Calculated properties

Li2TeO4 in P4122
functional: HSE
volume: 10.8 Å³/atom
measured: volume 10.82 Å³/atom (diffraction)

Pt₂InSb in P-6m2, No. 187
functional: r2SCAN+rVV10
volume: 20.1 Å³/atom

Cu₃AsSe₄ in I-42m, No. 121
functional: r²SCAN
volume: 21.4 Å³/atom

Ca₃Pd₂Zn₂P₄ in P-3m1, No. 164
functional: r²SCAN
volume: 19.5 Å³/atom

SrRu₂As₂ in I4/mmm, No. 139
functional: GGA-PBEsol
volume: 19.0 Å³/atom

Ca₄MnO₅ in R-3m, No. 166
functional: r2SCAN+U
volume: 13.2 Å³/atom

gadolinium gallium garnet in Ia-3d, No. 230
functional: BEEF-vdW
volume: 12.4 Å³/atom
measured: volume 11.87 Å³/atom (diffraction)

tetragonal PbTiO3 in P4mm
functional: r2SCAN+rVV10
volume: 12.7 Å³/atom
measured: volume 12.67 Å³/atom (158 K, diffraction)